AgAu$_{2}$Cu$_{2}$ (C2/m)
functional: r2SCAN meta-GGA
formation energy: -0.01 eV atom⁻¹

AuPd (I4$_{1}$/amd)
functional: r2SCAN meta-GGA
electronic DOS in a window of about ±0.2 eV centered on the Fermi energy: 0.567 states/eV per atom
Drude ħω_p (rms average over x, y and z): 4.678 eV
free-carrier plasma energy in the ab plane: 4.673 eV
Drude plasma energy ħω_p along the c axis: 4.689 eV
ρ × λ (directional average): 17.54 10⁻¹⁶ Ω m²
in-plane ρ$_{0}$ × λ (⊥ c): 17.73 10⁻¹⁶ Ω m²

PbSi$_{3}$O$_{8}$ (P2/m)
functional: r²SCANh
calculated smallest valence-to-conduction band gap at the same k-point: 2.615 eV

Hf$_{2}$ZrTaSi$_{2}$ (Fmm2)
functional: optB86b-vdW
atomic volume: 17.9 A^3/atom

MoRuAl (I4mm)
functional: TM
formation energy: -0.37 eV atom⁻¹

KGeP (P3m1)
functional: MS2
electron band mass: 0.29 mₑ

CaVNiAs$_{2}$ (I$\bar{4}$m2), lattice parameters set to SrVNiAs$_{2}$ values
functional: GGA-PBEsol
minimum optical phonon frequency ω$_{min}$ at the Γ point (imaginary modes negative): 90.99 cm-1

ScCuMnGe$_{2}$ (I$\bar{4}$m2)
functional: HSE06 hybrid DFT
remark: doubtful
bulk modulus B$_{0}$: 94 GPa

Pb2SnSe3 (Imm2)
functional: r2SCAN meta-GGA
atomic volume: 29.0 A^3/atom

Sc$_{3}$GaC (P6$_{3}$/mmc), lattice parameters set to Sc$_{3}$GaO values
functional: r2SCAN meta-GGA
remark: doubtful
electronic DOS in a window of about ±0.2 eV centered on the Fermi energy: 0.300 states/eV per atom

rock salt CsF, +1.5% isotropic strain within the (001) plane
functional: r2SCAN meta-GGA
calculated smallest valence-to-conduction band gap at the same k-point: 6.131 eV

ordered YIn$_{1.5}$Al$_{1.5}$ (Pmmm)
functional: GGA-PBEsol
calculated band gap E$_{g}$: 0.00 eV

Al$_{2}$O$_{3}$ (R3m), +2.4% isotropic strain within the (10$\bar{1}$0) plane
functional: rMS-RPBEl
E$_{strained}$ − E$_{unstrained}$: 10.47 meV atom⁻¹
average in-plane stress (tensile positive): 7.586 GPa

Hf$_{3}$TaO (Pm$\bar{3}$m)
functional: MACE-MPA-0 (machine-learned potential)
bulk modulus B$_{0}$: 202 GPa

cubic Mg$_{2}$Si
functional: GGA-PBEsol
minimum optical phonon frequency ω$_{min}$ at the Γ point (imaginary modes negative): 260.9 cm-1
average κ$_{L}$ at 300 K: 10.99 W m-1 K-1
direction-averaged lattice contribution to the thermal conductivity at 300 K with every element isotopically pure: 11.69 W m-1 K-1
measured: thermal conductivity 7.9 W/(m K) (antifluorite, lattice part)

rock salt PbTe
functional: SG4
atomic volume: 33.1 A^3/atom
measured: volume 33.73 Å³/atom (diffraction)